Task: estimate the r2SCAN, of the electrons alone result for monoclinic yttrium sesquibromide [C2/m].
Answer: linear birefringence 0.594 and index of refraction (n) 2.632

Q: What does r2SCAN, of the electrons alone, at long wavelengths give for tetragonal cesium lithium molybdate [I4̄]?
A: The linear birefringence is 0.005 and the index of refraction (n) is 1.606.

Q: What does r2SCAN, of the electrons alone, at long wavelengths give for trigonal Ba₂(IO₃)(OH)₃ [P31m]?
A: The linear birefringence is 0.047 and the index of refraction (n) is 1.832.

Q: What does r2SCAN, of the electrons alone give for rhombohedral Pb₅I₂F₈ [R3m]?
A: The linear birefringence is 0.034 and the index of refraction (n) is 2.102.

Task: estimate the r2SCAN, of the electrons alone result for rhombohedral TlScTe₂ [R3̄m].
Answer: linear birefringence 0.111 and index of refraction (n) 3.314

Task: estimate the r2SCAN, of the electrons alone, at long wavelengths result for monoclinic RbB₂F₇ [Cm].
Answer: linear birefringence 0.009 and index of refraction (n) 1.312

Experimentally, WS2 (P63/mmc) has a size of the birefringence of 1.31 (roughly, optically negative, for light of 1,550 nm, by spectroscopic ellipsometry, on exfoliated multilayer flakes) and a refractive index of 3.75 (at 1550 nm, in the basal plane, spectroscopic ellipsometry).
Q: What does r2SCAN, of the electrons alone, at long wavelengths give for tungstenite (tungsten disulfide) [P6₃/mmc]?
A: The linear birefringence is 1.311 and the index of refraction (n) is 3.264.

Task: estimate the r2SCAN, of the electrons alone, at long wavelengths result for monoclinic zinc phosphorus triselenide [C2/m].
Answer: linear birefringence 0.744 and index of refraction (n) 2.750